r²SCAN run on hexagonal Cd₂ZnO₃ (P6̄m2, #187) finished: density of states within about 0.4 eV of the Fermi level = 0.128 states/eV per atom
vdW-DF-C09 run on Nb3VO8 (Cmmm) finished: density of states within about 0.4 eV of the Fermi level = 0.496 states/eV per atom, spin polarisation near the Fermi level = 27.87 %, largest spin moment on one atom = 1.923 μB
r²SCAN run on orthorhombic TiHf₂NbS₈ (Cmm2, #35) finished: density of states within about 0.4 eV of the Fermi level = 0.429 states/eV per atom
GGA-PBEsol run on orthorhombic MnFe₂NiB₂ (Cmm2, #35) finished: density of states within about 0.4 eV of the Fermi level = 0.869 states/eV per atom, spin polarisation near the Fermi level = 0.45 %, largest spin moment on one atom = 1.615 μB
r²SCAN run on ZrTi5N6 (C2/m), +1% biaxial strain in the (001) plane finished: density of states within about 0.4 eV of the Fermi level = 0.421 states/eV per atom, energy relative to the unstrained cell = 3.118 meV/atom, mean in-plane stress, positive in tension = 5.180 GPa
LAK run on orthorhombic FeCoB (Amm2, #38) finished: density of states within about 0.4 eV of the Fermi level = 0.576 states/eV per atom, spin polarisation near the Fermi level = -46.49 %, largest spin moment on one atom = 2.927 μB
LAK run on monoclinic TaMoO₄ (P2₁/c, #14) finished: density of states within about 0.4 eV of the Fermi level = 0.411 states/eV per atom
GGA-PBE run on Cs2LaTa2O8 (P4/mmm), +1.6% uniaxial strain along [100], other dimensions held (remark: doubtful: the average over energy may be far from the value at the Fermi level itself, and can even change the other way) finished: density of states within about 0.4 eV of the Fermi level = 0.380 states/eV per atom
GGA-PBE run on monoclinic GeSi₅C₅Sn (Cm, #8) (remark: doubtful) finished: density of states within about 0.4 eV of the Fermi level = 0.089 states/eV per atom
revPBE run on HfZrTaN3 (P-3m1) finished: density of states within about 0.4 eV of the Fermi level = 0.372 states/eV per atom
r²SCAN run on C14 Laves phase TiFe₂ (remark: doubtful) finished: density of states within about 0.4 eV of the Fermi level = 0.717 states/eV per atom, spin polarisation near the Fermi level = -11.13 %, largest spin moment on one atom = 2.068 μB; vs measured: ordered moment = 1.4 μB (for Fe, the largest, on the 6h site, at 4 K)
vdW-DF-cx run on hexagonal WMoN₂ (P6̄m2, #187), P-6m2 order with 12% unlike pairs finished: density of states within about 0.4 eV of the Fermi level = 0.462 states/eV per atom